Computed values

In the lab, PbZrO3 (Pbam) shows a volume of 14.25 Å³/atom (300 K, diffraction).
Q: What does SevenNet-l3i5 (machine-learned potential) give for PbZrO$_{3}$ (P4mm)?
A: The atomic volume is 15.2 Å^3/atom.

Task: estimate the DFT-PBE result for Ga3Al3N5P (P3m1) (-1% uniaxial strain along [1-100]).
Answer: atomic volume 12.4 Å^3/atom

Q: What does DFT-PBE give for LiBa$_{6}$Sc (P$\bar{6}$m2)?
A: The calculated energy band gap is 0.00 eV.

In the lab, unstrained PtS (P42/mmc) shows a density of 10.04 g/cm³ (300 K). In the lab, unstrained PtS (cooperite, P42/mmc) shows a = 3.47, c = 6.11 Å (298 K, X-ray diffraction).
Q: What does DFT-PBEsol give for cooperite (PtS) (+1% biaxial strain parallel to (001))?
A: The unit-cell parameter a is 3.509 Å, the c-axis length is 6.017 Å, the crystallographic density D$_{x}$ is 10.18 g cm⁻³, the average distance from each atom to its closest neighbor is 2.311 Å, the shortest Pt–neighbor distance in the first coordination shell is 2.311 Å and the maximum distance from Pt to its first-shell neighbors is 2.311 Å.

Q: What does DFT (LDA) give for ScGe$_{2}$SbTe$_{5}$ (P3m1)?
A: The formation enthalpy is -0.41 eV per atom.

Q: What does DFT-PBEsol give for NaMnP (P4/nmm)?
A: The density of states N(E) averaged over approximately E$_{F}$ ± 0.2 eV is 0.523 states/eV per atom, the spin polarisation in the vicinity of the Fermi level is -34.66 %, the isotropic shear modulus μ (Hill approximation) is 34.59 GPa, the modulus of elasticity (Hill average) is 84.23 GPa, the C11 is 107.8 GPa and the C12 is 73.01 GPa.

Task: estimate the DFT-PBE result for NbVZn$_{6}$ (P4/mmm) (+3% (001) biaxial strain, out-of-plane dimension fixed).
Answer: average distance from each atom to its closest neighbor 2.762 Å, shortest V–neighbor distance in the first coordination shell 2.743 Å and maximum distance from V to its first-shell neighbors 2.829 Å

Task: estimate the DFT-PBEsol result for MnP-type FeP (Pnma) (+3.38% shear strain between [010] and [001]).
Answer: average distance from each atom to its closest neighbor 2.215 Å, shortest Fe–neighbor distance in the first coordination shell 2.215 Å and maximum distance from Fe to its first-shell neighbors 2.326 Å

Task: estimate the DFT-r2SCAN result for PbSiC2 (P3m1) (-3% biaxial strain in the (0001) plane, other dimensions held).
Answer: calculated energy band gap 0.65 eV

Q: What does HSE06@PBE give for a two-dimensional (2D) nanosheet of W$_{2}$SnS$_{5}$Se (remark: doubtful)?
A: The E$_{vac}$ − E$_{VBM}$ is 5.78 eV.

Q: What does LAK give for Y2O2Se (P-3m1) (+1% uniaxial strain along [0001])?
A: The atomic volume is 17.9 Å^3/atom.

Task: estimate the DFT-PBEsol result for FeCoPtNi (Pmmm).
Answer: formation enthalpy -0.13 eV per atom

Q: What does DFT-PBE give for FeCo2NiAl8 (P4/mmm) (at 4 GPa)?
A: The density of states N(E) averaged over approximately E$_{F}$ ± 0.4 eV is 0.585 states/eV per atom.

In experiments on unstrained CdTe (F-43m), the electron mass is 0.11 m_e (density-of-states).
Q: What does revPBE give for zinc-blende CdTe (F-43m) (+2.4% uniaxial strain along [110])?
A: The electron band mass is 0.07 m0.

Q: What does DFT (LDA) give for Cd$_{4}$SnSeTe$_{4}$ (P4mm) (remark: doubtful: it includes the strain energy of another functional's geometry)?
A: The formation enthalpy is 0.08 eV per atom.

Q: What does DFT-r2SCAN give for InBAsSb (R3m) (remark: doubtful: the gap is so narrow that the bands may be inverted)?
A: The orientationally averaged effective hole mass (harmonic average) is 0.082 m0.

Q: What does DFT-r2SCAN give for IrPdSi2 (Pmn21) (+3% biaxial strain in the (001) plane)?
A: The atomic volume is 15.0 Å^3/atom.

Q: What does DFT-PBE give for antifluorite Li$_{2}$Te?
A: The C44 is 20.93 GPa, the Poisson's ratio (Hill) is 0.213, the longitudinal sound velocity v$_{l}$ (polycrystalline) is 3.874 km/s, the polycrystalline shear wave velocity is 2.340 km/s and the θ$_{D}$ from the mean sound velocity is 270.6 K.

Q: What does DFT-HSE06 give for Mn$_{2}$PI (Cm)?
A: The total magnetic moment per atom is 0.00 μB per atom.

Q: What does DFT-PBEsol give for Ga$_{3}$AlAs$_{4}$ (Pm) (+2% biaxial strain parallel to (001)) (remark: doubtful)?
A: The electron band mass is 0.08 m0.

Q: What does DFT-PBEsol give for Sn$_{9}$Si$_{7}$ (Cmm2) (+1.6% biaxial strain parallel to (001))?
A: The unit-cell parameter a is 8.676 Å, the cell length b is 8.679 Å, the c-axis length is 11.94 Å, the crystallographic density D$_{x}$ is 4.671 g cm⁻³, the average distance from each atom to its closest neighbor is 2.575 Å and the shortest Sn–neighbor distance in the first coordination shell is 2.597 Å.

Task: estimate the DFT-PBE result for Zr$_{2}$Nb$_{3}$C$_{2}$N$_{3}$ (I4mm).
Answer: density of states N(E) averaged over approximately E$_{F}$ ± 0.2 eV 0.375 states/eV per atom

Q: What does GFN1-xTB (tight binding) give for a two-dimensional (2D) nanosheet of Pt$_{4}$SeS$_{7}$ (remark: doubtful)?
A: The orientationally averaged effective hole mass (harmonic average) is 1.781 m0.

Task: estimate the SevenNet-l3i5 (machine-learned potential) result for AgSbSeTe (P3m1).
Answer: atomic volume 27.0 Å^3/atom